Computed values

## HfCrN (space group P4/nmm, tetragonal)
hybrid DFT (HSE06) results
average volume per atom: 11.7 Å³ per atom

## KCu<sub>2</sub>As<sub>2</sub> (space group I4/mmm, tetragonal)
DFT (r2SCAN) results
average volume per atom: 18.7 Å³ per atom

## BTe (space group Fmm2, orthorhombic)
rev-vdW-DF2 results
average volume per atom: 21.2 Å³ per atom

## Mg2Sc2Ni (space group I4/mmm), +1% biaxial strain in the (001) plane
DFT (r2SCAN) results
average volume per atom: 20.2 Å³ per atom

## orthorhombic cesium lead tribromide
DFT (r2SCAN) results
average volume per atom: 38.5 Å³ per atom
measured: volume = 39.83 Å³/atom (diffraction)

## NiAg<sub>2</sub>Si (space group I-4m2, tetragonal)
DFT (r2SCAN) results
remark: doubtful: it relaxed to a cell whose proportions differ from the given one's by over 8%
average volume per atom: 14.4 Å³ per atom

## Co2Zn2Ge (space group P-3m1), -2.4% uniaxial strain along [11-20]
DFT-LDA results
average volume per atom: 12.7 Å³ per atom

## LaSc2In3 (space group P4/mmm)
PET-OMat-S (machine-learned potential) results
average volume per atom: 25.2 Å³ per atom

## ordered Cd<sub>0.2</sub>Zn<sub>0.8</sub>Se (space group R3m, rhombohedral), biaxially strained by -0.75% in the (0001) plane
PET-MAD-S 1.6 (machine-learned potential) results
average volume per atom: 23.6 Å³ per atom

## gallium(III) antimonide (GaSb) (space group C2/m, monoclinic)
DFT-LDA results
average volume per atom: 28.0 Å³ per atom

## In<sub>2</sub>B<sub>2</sub>NSb<sub>3</sub> (space group P3m1, trigonal)
DFT-LDA results
average volume per atom: 20.4 Å³ per atom

## VWPt₂ (space group Cmmm)
hybrid DFT (HSE06) results
average volume per atom: 14.5 Å³ per atom

## α-molybdenum diboride (space group P6/mmm, hexagonal)
SevenNet-l3i5 (machine-learned potential) results
average volume per atom: 8.9 Å³ per atom
measured: volume = 8.14 Å³/atom (diffraction)

## ScSb<sub>3</sub>Se<sub>6</sub> (space group R3m, rhombohedral)
PET-OMat-S+D3(BJ) (machine-learned potential) results
average volume per atom: 25.9 Å³ per atom

## ScAu<sub>4</sub>Sn (space group F-43m, cubic)
DFT (r2SCAN) results
average volume per atom: 19.9 Å³ per atom

## MoSi2-type Au2Al (space group I4/mmm), +1% biaxial strain in the (110) plane
mBEEF results
average volume per atom: 16.0 Å³ per atom